Formula & Symmetry & System & Functional & Result & experimental value \\
\hline
LiSbF6 & R-3 & - & HSE & calculated least direct gap 7.77 eV & - \\
cubic K3Bi & Fm-3m & temperature: 300 & self-consistent phonons (a learned potential corrected by PBEsol, on DFT's structure as the potential relaxed it when warm) & lowest static frequency in the superlattice at 300 K by SCPH in a potential corrected to PBEsol 14 cm⁻¹; static frequency of the softest mode that doubles the cell at 300 K by SCPH in a potential corrected to PBEsol 15 cm⁻¹; static frequency of the lowest optical mode at Γ at 300 K by SCPH in a potential corrected to PBEsol 55 cm⁻¹; static frequency of the lowest optical mode at Γ, if it's polar, at 300 K by SCPH in a potential corrected to PBEsol 55 cm⁻¹; anharmonicity σ at 300 K by SCPH as relaxed by a learned potential corrected to PBEsol 0.38; volume at 300 K by SCPH in a potential corrected to PBEsol 40.69 Å³ per atom & K3Bi (P63/mmc): volume = 45.17 Å³/atom (diffraction) \\
GdCo3B2 & P6/mmm & - & PBEsol, harmonic & lowest optical phonon at Γ (negative if imaginary) by PBEsol 135 cm⁻¹; highest phonon at Γ without the LO shift by PBEsol 617 cm⁻¹; lowest phonon among the waves that double the cell (negative if imaginary) by PBEsol 85 cm⁻¹; most imaginary phonon (negative, or 0 if there is none) by PBEsol 0 cm⁻¹; top of the phonon spectrum by PBEsol 649 cm⁻¹; mean phonon frequency by PBEsol 293 cm⁻¹ & - \\
RaC4O4 & I41/a & - & r2SCAN, of the electrons alone, at long wavelengths & refractive index 1.776; birefringence 0.350 & - \\
ZrTaB2 & Amm2 & - & r²SCAN & density 9.89 g/cm³; energy above competing phases 51 meV/atom; cohesive energy 7.30 eV/atom; states at Fermi level 0.31 per eV per atom & - \\
KBe2F5 & P321 & - & r2SCAN+rVV10 & volume 12 Å³ per atom & - \\
Mg3MoN4 & Pmn21 & - & r²SCAN & net moment 0.0 μB per atom & - \\
ZnBe4S5 & Cm & - & r²SCAN & energy of formation -1.2 eV per atom & - \\